Simulation summary

monoclinic Al2CoGaO6 (2 0 -1) (Cm), spin-restricted / DFT (r2SCAN) / surface energy 1.23 J m-2
tetragonal Co2Rh (2 1 3) (I4/mmm) / DFT (r2SCAN) / workfunction 4.60 eV
rhombohedral Bi2S3Sb2 (R-3m) / r2SCAN+rVV10 / magnetic moment per atom 0.00 μB per atom
CsGaS2-mC16 (C2/c) / DFT (r2SCAN) / cell volume per atom 31.6 Å^3/atom; vs experiment: volume 30.83 Å³/atom (diffraction)
tetragonal Be12Cu8Sc4Ti2Zn3 (I4/mmm) / DFT (r2SCAN) / calculated band gap E_g 0.00 eV
monoclinic CdGe2Li4S4Te3 (C2) / the study of doping limits (r2SCAN+rVV10, against HSE06's band edges) / lowest Fermi level attainable by p-type doping, referenced to the VBM 0.89 eV / E_C − E_F at the n-type doping limit 1.14 eV / lower of the two doping limits, each measured into the gap from its band edge 0.89 eV
zinc-blende GaN (F-43m) / r2SCANh / calculated band gap E_g 2.93 eV; vs experiment: band gap 3.23 eV (cubic, 300 K)
cubic Co2GeHf (Fm-3m), double counting: fixed, kelvin: 600 / r2SCAN+DMFT at 600 K with a fixed double counting, paramagnetic / DMFT spectral gap in the paramagnetic state 0.0 eV